First-principles data

With PET-OMAD-S (machine-learned potential), we obtain for Cs2AgAlI6 (P4/mmm) a volume of 38 Å³ per atom.
With DFT (PBEsol), we obtain for CuPt-ordered GaAlAs2 a volume of 23 Å³ per atom.
With DFT (PBE), we obtain for PdAu2Sn (F-43m) a volume of 19 Å³ per atom.
With Stillinger-Weber (force field), we obtain for trigonal Cd4S3Se (P3m1, no. 156) a volume of 26 Å³ per atom.
Calculations on trigonal PbBi4Te7 (P-3m1, no. 164) with GFN1-xTB (tight binding) yield a volume of 30 Å³ per atom.
With DFT (LDA), we obtain for Al4C2Ge (R3m) (at 2 GPa) a volume of 14 Å³ per atom.
Calculations on orthorhombic WMoO6 (Cmm2, no. 35) (initial structure: Cmm2, variant 2) with DFT (r2SCAN) yield a volume of 14 Å³ per atom.
With PBE+D3(BJ), we obtain for rhombohedral InSe a volume of 29 Å³ per atom.
Calculations on NbMo (R-3m) with MACE-MPA-0 (machine-learned potential) yield a volume of 17 Å³ per atom.
As measured, BiScO3 (C2) has a volume of 13.73 Å³/atom (diffraction). Calculations on BiScO3 (Pnma) with SevenNet-l3i5 (machine-learned potential) yield a volume of 13 Å³ per atom.
As measured, unstrained Ag (P63/mmc) has a volume of 17.81 Å³/atom (diffraction). Calculations on hcp Ag ((0001) biaxial strain, ε = -3%) with DFT (LDA) yield a volume of 16 Å³ per atom.
Experimentally, unstrained SmPd2Ga2 (I4/mmm) has a volume of 18.52 Å³/atom (298 K, diffraction). With DFT (LDA), we obtain for tetragonal SmPd2Ga2 (I4/mmm, no. 139) ((110) biaxial strain, ε = -1%) a volume of 18 Å³ per atom.
In the lab, CdTe (F-43m) shows a volume of 34.01 Å³/atom (diffraction). Calculations on wurtzite CdTe with DFT (LDA) yield a volume of 33 Å³ per atom.
Calculations on B2 ScAl (Pm-3m, no. 221) ((111) biaxial strain, ε = +3%) with DFT (PBE) yield a volume of 21 Å³ per atom.
With MACE-MPA-0 (machine-learned potential), we obtain for orthorhombic Sn3SiO8 (Pmmm, no. 47) a volume of 11 Å³ per atom.
When unstrained SnO2 (P42/mnm) is measured, the volume is 11.91 Å³/atom (diffraction). Calculations on monoclinic SnO2 (C2, no. 5) ((001) biaxial strain, ε = -1%) with PET-OMAD-S (machine-learned potential) yield a volume of 26 Å³ per atom.